DFT results

Task: estimate the rVV10 result for an ultrathin sheet of YFBr₂ (Immm, #71) (2L).
Answer: theoretical bandgap 3.46 eV

Task: estimate the DFT-HSE06 result for La2OS2 (Cmc21).
Answer: theoretical bandgap 3.06 eV

Task: estimate the DFT-r2SCAN result for ZrSe (I4₁md, #109) (remark: doubtful: the gap is so narrow that the bands may be crossed or inverted).
Answer: theoretical bandgap 0.03 eV

Q: What does HISS give for Cu₂Ag₂Co₃ (I4mm, #107)?
A: The theoretical bandgap is 0.00 eV.

Task: estimate the DFT-r2SCAN result for the (111) surface of Rb2NbCl6 (Fm-3m) (17.2 Å film).
Answer: theoretical bandgap 0.00 eV

Q: What does DFT-HSE06 give for Zr₄SiC₂P(112̄0) surface (P6̄m2, #187) (8.4 Å thick)?
A: The theoretical bandgap is 0.00 eV.

Q: What does DFT-HSE06 give for Hf₄ScN₄(001) surface (I4/m, #87) (9.0 Å thick)?
A: The theoretical bandgap is 0.00 eV.

Task: estimate the DFT-PBEsol result for a (100) film of Rh6CoPt2 (about 11 Å thick (on the ordered crystal's own axes), with Ru for the outermost Rh).
Answer: theoretical bandgap 0.00 eV

Task: estimate the DFT (LDA) result for zirconium oxide (C2/m, #12).
Answer: theoretical bandgap 4.04 eV
In experiments on ZrO2 (phase not stated), the band gap is 5.8 eV.

Q: What does DFT-r2SCAN give for AlPt₂MgBa(100) surface (I4̄m2, #119) (6.4 Å thick)?
A: The theoretical bandgap is 0.00 eV.

Q: What does DFT-HSE06 give for Cu₂ScYO₄ (C2/m, #12)?
A: The theoretical bandgap is 3.78 eV.

Task: estimate the DFT-HSE06 result for Zn₂CaSi₂(100) surface (I4/mmm, #139) (8.3 Å thick).
Answer: theoretical bandgap 0.00 eV

Q: What does HISS give for the (110) surface of LiC2HO2 (P-1) (8.9 Å film)?
A: The theoretical bandgap is 5.41 eV.

Task: estimate the DFT-HSE06 result for the (101) face of stishovite (silicon(IV) oxide) (9.0 Å thick).
Answer: theoretical bandgap 6.10 eV
In the lab, bulk SiO2 (P42/mnm) shows an optical gap of 8.75 eV (single crystal, 290 K, optical absorption threshold).

Task: estimate the DFT (LDA) result for Ga₂Zn₃Ag₃ (C2/m, #12).
Answer: theoretical bandgap 0.00 eV

Q: What does HSE12s give for VTaB₄ (P6/mmm, #191)?
A: The theoretical bandgap is 0.00 eV.

Task: estimate the DFT-HSE06 result for the (111) surface of Mg8SiSn3 (Pm-3m) (11.5 Å film).
Answer: theoretical bandgap 0.64 eV

Task: estimate the DFT-HSE06 result for ordered Cd₀.₆Hg₀.₄Se₀.₄S₀.₆ (Imm2, #44).
Answer: theoretical bandgap 1.09 eV

Task: estimate the DFT-HSE06 result for the (100) surface of Pt2Ni (I4/mmm) (6.8 Å film).
Answer: theoretical bandgap 0.00 eV

Task: estimate the HSE12s+SOC result for Nb₂ZrC₃(010) surface (Immm, #71) (9.0 Å thick).
Answer: theoretical bandgap 0.00 eV

Q: What does DFT (LDA) give for a film, in (101̄0) orientation, of Sn₃NiRu₂Sc₃ (thickness: approx. 13 Å, indexing: ordered cell)?
A: The theoretical bandgap is 0.00 eV.

Q: What does HSE06@PBE give for LiNbO3-type zinc metagermanate?
A: The theoretical bandgap is 3.58 eV.

Task: estimate the DFT-HSE06 result for ordered K₀.₆Na₀.₄I(010) surface (Immm, #71) (3.4 Å thick).
Answer: theoretical bandgap 4.73 eV

Q: What does DFT-r2SCAN give for Nb₂TiN₃(112̄0) surface (P6̄m2, #187) (4.4 Å thick)?
A: The theoretical bandgap is 0.00 eV.